Simulation summary

RuPd<sub>3</sub>O<sub>8</sub> [R-3m] was studied in HSE, where its calculated bandgap energy equals 1.07 eV.
Within HSE06+D3, Bi<sub>2</sub>Mg<sub>2</sub>Li<sub>4</sub>KSb [R3m] is found to have a calculated bandgap energy of 1.39 eV.
Within r²SCAN, a (110) slab of Ta<sub>3</sub>Ge [Cmcm] is found to have a γ<sub>surf</sub> of 2.71 J m-2.
NbGaSi [Fdd2] was studied in r²SCAN, where its heat of formation equals -0.39 eV per atom.
Within HSE, Bi<sub>2</sub>InK<sub>3</sub> [Ibam] is found to have a calculated bandgap energy of 0.74 eV.
Ga<sub>2</sub>Mn<sub>6</sub>Ba<sub>3</sub>KAs<sub>8</sub> [P-3m1] was studied in r²SCAN, where its G-modulus equals 31 GPa and its elastic modulus (E) equals 77 GPa.
A (311) slab of TlTe [Fm-3m] was studied in r²SCAN, where its electron work function equals 5.21 eV.
ZnBa<sub>2</sub>TeO<sub>6</sub> [R-3m] was studied in r2SCAN+rVV10 with independent particles and HSE06's gap, where its V<sub>d</sub> equals 40.7, its polarization anisotropy of the absorption onset equals 0.11 eV, its high-frequency dielectric constant ε<sub>∞</sub> in the independent-particle approximation equals 3.77, its theoretical maximum solar cell efficiency for a film 500 nm thick equals 0.0 % and its α(589 nm) equals 0.00 per μm.
Within r²SCAN, Hf<sub>3</sub>SiO<sub>8</sub> [I-42m] is found to have an ion-clamped dielectric constant of 4.35, a wavenumber of the softest optical phonon of 88 cm⁻¹, a highest phonon frequency at Γ with the non-analytical term correction of 929 cm⁻¹, a largest principal refractive index of 2.11 and a maximum principal-axis Born charge Z* for Hf of 5.95 e.
Within r2SCAN+U, NiCs<sub>2</sub>O<sub>3</sub> [Cmcm] is found to have a density of 5.43 g cm⁻³ and a decomposition energy (negative if stable) of 135 meV per atom.
ZnB4N4 [P-3m1, #164] was studied in r²SCAN, where its magnetization M equals 0.00 Bohr magnetons per atom.
Within r2SCAN, from the Fermi surface, TlTe2 [P-3m1] is found to have an average plasma frequency of 7.23 eV.
WYBaKO<sub>6</sub> [F-43m] was studied in HSE, where its calculated minimum direct energy gap equals 3.98 eV.
Sn<sub>4</sub>Ag<sub>3</sub>NaSi<sub>6</sub>As<sub>12</sub> [R3m] (temperature: 300) was studied in Boltzmann equation in PET-MAD, on a structure that the potential relaxed and DFT didn't, where its off-diagonal share of the lattice thermal conductivity at 300 K in an MLIP-based BTE calculation equals 16.37 %, its 4ph share of the total scattering rate of heat-carrying phonons at 300 K (phonon BTE with an ML potential) equals 9.7 %, its Λ at κ<sub>cum</sub>/κ<sub>L</sub> = 0.5 (MLP-based phonon BTE, 300 K) equals 26.7 nm, its aa component of the lattice thermal conductivity tensor at 300 K (phonon Boltzmann equation, ML interatomic potential) equals 1.16 W m-1 K-1, its phononic thermal conductivity κ<sub>ph</sub> parallel to the crystallographic b axis at 300 K from the BTE with a machine learning potential (MLP) equals 1.16 W m-1 K-1 and its lattice contribution to the c-axis thermal conductivity at 300 K from Boltzmann transport theory with a machine learning potential (MLP) equals 0.86 W m-1 K-1.
Within r2SCAN+rVV10, MgKP [P4/nmm] is found to have a magnetization M of 0.00 Bohr magnetons per atom.
MoO<sub>3</sub> [Pmc2<sub>1</sub>] was studied in HSE, where its calculated minimum direct energy gap equals 3.09 eV and its calculated band-gap energy (incl. SOC) equals 3.09 eV. In the lab, MoO3 (Pnma) shows a band gap of 2.9 eV (direct). In the lab, MoO3 (orthorhombic alpha-MoO3, Pnma) shows a smallest direct gap of 3.2 eV (nanostructure, diffuse reflectance spectroscopy).
Within r²SCAN, Be<sub>4</sub>CuSc [Cmmm] is found to have a lowest principal value of ρ<sub>e</sub>-ph at 300 K from the r2SCAN functional of 9.62 micro-ohm cm, a resistivity anisotropy ρ<sub>max</sub>/ρ<sub>min</sub> (r2SCAN) of 1.27, a phonon-limited resistivity at 77 K from the Ziman formula (r2SCAN) of 0.80 micro-ohm cm, a temperature coefficient of resistivity (TCR) due to electron-phonon scattering at 300 K, calculated with r2SCAN of 0.464 % per K, a Drude momentum relaxation time at T = 300 K calculated with r²SCAN of 14.3 fs and a r2SCAN plasma frequency of 5.62 eV.
Within strained cells' levels (r2SCAN, without spin-orbit coupling), chalcopyrite ZnSiSb<sub>2</sub> (temperature: 600, bands: hse06, carriers: holes, doping: 19) is found to have a deformation potential constant for holes of 2.1 eV.
Ti<sub>3</sub>ZrO<sub>8</sub> [P2/c] was studied in HSEsol, where its magnetization M equals 0.00 Bohr magnetons per atom.
A (211) slab of Hf<sub>3</sub>ScN [Pmn2<sub>1</sub>] was studied in r²SCAN, where its γ<sub>surf</sub> equals 1.88 J m-2.
Cu2CdSiTe2S2 [C2] was studied in Boltzmann equation in the hybrid HSE06, where its relative coherence contribution to the lattice thermal conductivity at 300 K (HSE06) equals 2.00 %, its max-to-min anisotropy ratio of the phonon thermal conductivity at 300 K from HSE06 BTE calculations equals 1.16, its HSE06-BTE phonon thermal conductivity at 300 K, minimised over all directions equals 3.14 W m-1 K-1, its HSE06 average phonon linewidth-to-frequency ratio at 300 K equals 3.1 % and its direction-averaged lattice thermal conductivity κ<sub>lat</sub> at 300 K from the HSE06 phonon BTE equals 3.47 W m-1 K-1.
HgV2O6 [C2/m] was studied in r2SCAN+D4, where its heat of formation equals -2.09 eV per atom.
Bi<sub>7</sub>Ba<sub>3</sub>K<sub>4</sub>O<sub>21</sub> [R3] was studied in r2SCAN+rVV10, where its polarization-dependent reflectance difference (555 nm) equals 0 points.
Al<sub>2</sub>Ga<sub>4</sub>Sb<sub>5</sub>As [P3m1] was studied in HSE, where its calculated minimum direct energy gap equals 0.58 eV.